DFT results

Calculations on orthorhombic SrLa2Pd4Ge4 (space group No. 71) with DFT-r2SCAN yield a shear modulus G of 31.1 GPa, a modulus of elasticity in tension of 83.9 GPa, a Poisson ratio of 0.35, a crystal density of 7.57 g/cm^3, an inverse volume compressibility of 89.1 GPa and a universal elastic anisotropy index of 0.24.

With DFT-r2SCAN, we obtain for hexagonal GaZr4N3 (space group No. 194) a shear modulus G of 120 GPa, a modulus of elasticity in tension of 298 GPa, a Poisson ratio of 0.24, a crystal density of 7.03 g/cm^3, an inverse volume compressibility of 194 GPa and a universal elastic anisotropy index of 0.07.

Calculations on cubic Ba2AuP (space group No. 225) with r2SCAN+rVV10 yield a shear modulus G of 25.3 GPa, a modulus of elasticity in tension of 63.6 GPa, a Poisson ratio of 0.26, a crystal density of 6.97 g/cm^3, an inverse volume compressibility of 43.9 GPa and a universal elastic anisotropy index of 0.22.

With DFT-r2SCAN, we obtain for rhombohedral BP (space group No. 166) a shear modulus G of 169 GPa, a modulus of elasticity in tension of 380 GPa, a Poisson ratio of 0.12, a crystal density of 2.96 g/cm^3, an inverse volume compressibility of 167 GPa and a universal elastic anisotropy index of 0.12. As measured, BP (F-43m) has a shear modulus of 136 GPa, a Young's modulus of 324 GPa, a Poisson's ratio of 0.19 and a bulk modulus of 169 GPa. As measured, BP (zincblende, F-43m) has a density of 2.91 g/cm³.

With DFT-r2SCAN, we obtain for hexagonal Zr3Ir2PdZn3 (space group No. 189) a shear modulus G of 46.3 GPa, a modulus of elasticity in tension of 127 GPa, a Poisson ratio of 0.37, a crystal density of 10.4 g/cm^3, an inverse volume compressibility of 155 GPa and a universal elastic anisotropy index of 1.1.

With DFT-r2SCAN, we obtain for SrAu6Sn2 (space group P4/mmm) a shear modulus G of 16.0 GPa, a modulus of elasticity in tension of 45.2 GPa, a Poisson ratio of 0.41, a crystal density of 12.6 g/cm^3, an inverse volume compressibility of 83.5 GPa and a universal elastic anisotropy index of 2.3.

Calculations on monoclinic La4Co2Sn5 (space group No. 12) with DFT-r2SCAN yield a shear modulus G of 36.2 GPa, a modulus of elasticity in tension of 90.7 GPa, a Poisson ratio of 0.25, a crystal density of 7.13 g/cm^3, an inverse volume compressibility of 59.7 GPa and a universal elastic anisotropy index of 0.49.

With r2SCAN+rVV10, we obtain for triclinic C7H8N2O3S (space group No. 2) a shear modulus G of 9.3 GPa, a modulus of elasticity in tension of 23.8 GPa, a Poisson ratio of 0.28, a crystal density of 1.69 g/cm^3, an inverse volume compressibility of 13.9 GPa and a universal elastic anisotropy index of 5.3.

Calculations on monoclinic AgCu2TeSe (space group No. 11) with DFT-r2SCAN yield a shear modulus G of 9.5 GPa, a modulus of elasticity in tension of 26.4 GPa, a Poisson ratio of 0.39, a crystal density of 7.01 g/cm^3, an inverse volume compressibility of 40.2 GPa and a universal elastic anisotropy index of 2.5.

With DFT-r2SCAN, we obtain for cubic Nb6FeNi (space group No. 200) a shear modulus G of 79.3 GPa, a modulus of elasticity in tension of 208 GPa, a Poisson ratio of 0.31, a crystal density of 8.47 g/cm^3, an inverse volume compressibility of 181 GPa and a universal elastic anisotropy index of 0.62.

With DFT-r2SCAN, we obtain for triclinic KSb2(PO4)(SO4)2 (space group No. 2) a shear modulus G of 17.6 GPa, a modulus of elasticity in tension of 44.3 GPa, a Poisson ratio of 0.26, a crystal density of 3.68 g/cm^3, an inverse volume compressibility of 27.7 GPa and a universal elastic anisotropy index of 1.3.

Calculations on tetragonal Ti2Cd (space group No. 139) with DFT-r2SCAN yield a shear modulus G of 37.5 GPa, a modulus of elasticity in tension of 99.9 GPa, a Poisson ratio of 0.33, a crystal density of 6.34 g/cm^3, an inverse volume compressibility of 99.0 GPa and a universal elastic anisotropy index of 11.

Calculations on orthorhombic BiTiS3 (space group No. 62) with r2SCAN+rVV10 yield a shear modulus G of 28.4 GPa, a modulus of elasticity in tension of 70.3 GPa, a Poisson ratio of 0.24, a crystal density of 5.49 g/cm^3, an inverse volume compressibility of 44.2 GPa and a universal elastic anisotropy index of 0.65.

Calculations on Ba2ZnGa4Al3 (space group P-4m2) with DFT-r2SCAN yield a shear modulus G of 34.2 GPa, a modulus of elasticity in tension of 84.9 GPa, a Poisson ratio of 0.24, a crystal density of 5.16 g/cm^3, an inverse volume compressibility of 54.1 GPa and a universal elastic anisotropy index of 0.22.

Calculations on monoclinic Ba2ZnSbAs (space group No. 11) with r2SCAN+rVV10 yield a shear modulus G of 16.6 GPa, a modulus of elasticity in tension of 42.4 GPa, a Poisson ratio of 0.28, a crystal density of 5.16 g/cm^3, an inverse volume compressibility of 30.5 GPa and a universal elastic anisotropy index of 1.0.

Calculations on tetragonal La3Ni2O7 with r2SCAN+U yield a shear modulus G of 83.0 GPa, a modulus of elasticity in tension of 215 GPa, a Poisson ratio of 0.29, a crystal density of 7.13 g/cm^3, an inverse volume compressibility of 173 GPa and a universal elastic anisotropy index of 0.15. Experimentally, La3Ni2O7 (bilayer Ruddlesden-Popper (2222), Cmcm) has a bulk modulus of 143.6 GPa (single crystal, high-pressure single-crystal XRD).